First-principles data

* Ga$_{3}$InSe$_{4}$ in Cm: PBE+D3(BJ) computed smallest direct gap 0.577 eV
* strontium aluminum tantalate in P4/mmm, external pressure of 8 GPa: WC computed smallest direct gap 1.590 eV
* TiO2 in P6222: PBE+U computed smallest direct gap 3.604 eV; vs observed: TiO2 (anatase, I41/amd): smallest direct gap = 3.5 eV
* zinc silicon nitride in R3m, (0001) in-plane biaxial strain of -3%: HSE06@PBE computed smallest direct gap 2.225 eV
* O$_{6}$Sr$_{2}$TiZr in I4/m, uniaxial strain ∥ [001]: -1%: r²SCAN+D3(BJ)-ATM computed smallest direct gap 3.141 eV
* sulfur in P3$_{1}$21: PBE+SOC computed smallest direct gap 2.295 eV
* AgAsI$_{6}$Rb$_{2}$ in Fm$\bar{3}$m, external pressure of 2 GPa: WC (remark: doubtful: the gap is so narrow that the bands may be crossed or inverted) computed smallest direct gap 0.976 eV
* MoS$_{2}$Se$_{2}$W in Pm: GLLB-SC computed smallest direct gap 1.773 eV; vs observed: MoS2Se2W (alloy, P63/mmc): optical gap = 1.74 eV (nanostructure, UV-Vis absorbance)